- trigonal MoNb2P4Ta (P3m1): SCAN volume 15.5 Å³/atom
- monoclinic Ge5SiSn2 (Cm), +2% biaxial strain in the (001) plane: PBEsol volume 25.8 Å³/atom
- cubic Cu3IrY4 (Im-3m): PET-OMAD-S (machine-learned potential) volume 19.8 Å³/atom
- zinc-blende ZnSe (F-43m): PET-OMat-S (machine-learned potential) volume 23.6 Å³/atom; vs measured: volume 22.76 Å³/atom (diffraction)
- trigonal C6Ta4TiV (P-3m1): r²SCAN volume 10.6 Å³/atom
- Cu3Au-type Ni3Pt, -2% biaxial strain in the (110) plane: r²SCAN volume 11.6 Å³/atom
- CuAl4InO8 (R3m): PBEsol volume 10.0 Å³/atom
- cubic Au3Se4V (P-43m): r²SCAN volume 27.2 Å³/atom
- AuCuIn4 (P4/mmm): PBEsol volume 21.9 Å³/atom
- tetragonal CrCu2S4 (I-42m): LDA volume 17.7 Å³/atom
- β-cristobalite silica (I-42d): PET-MAD-S 1.6+D3(BJ) (machine-learned potential) volume 14.6 Å³/atom; vs measured: SiO2 (P3221): volume 12.56 Å³/atom (diffraction)
- GeS2 (I-42d), -2.4% uniaxial strain along [110]: r²SCAN volume 23.8 Å³/atom; vs measured: unstrained GeS2 (I-42d): volume 22.88 Å³/atom (diffraction)
- orthorhombic SrSnO3 (strontium stannate) (Cmcm): r²SCAN volume 13.2 Å³/atom; vs measured: SrSnO3 (Pnma): volume 13.07 Å³/atom (diffraction)
- trigonal GaGeO3 (P-31m), -1.2% uniaxial strain along [11-20]: r²SCAN volume 12.4 Å³/atom
- trigonal Cd2Mg2SSe3 (P3m1), +1% biaxial strain in the (11-20) plane: PET-MAD-S 1.6+D3(BJ) (machine-learned potential) volume 26.5 Å³/atom
- rhombohedral C3Ta2TiW (R3m): PET-OMat-S (machine-learned potential) volume 11.9 Å³/atom
- tetragonal ClNa2ORb (P4/mbm): r²SCAN volume 22.9 Å³/atom
- monoclinic Hg2MgS4Sn (Cm): r²SCAN volume 24.0 Å³/atom
- Cs2TeI6 (Fm-3m): PET-MAD-S 1.6 (machine-learned potential) volume 46.2 Å³/atom
- K2SrZn2S4 (C2/m): HSE06 volume 26.0 Å³/atom
- monoclinic ReS2Se2W (Cm): r2SCAN+rVV10 volume 19.2 Å³/atom
- triclinic BiBr3Cl3Li2Rb (P1), -0.5% biaxial strain in the (100) plane: LDA volume 29.3 Å³/atom
- MgNiCu (Imma): PET-OMat-S (machine-learned potential) volume 13.7 Å³/atom
- hexagonal FePd5 (P-62m): PBEsol volume 14.2 Å³/atom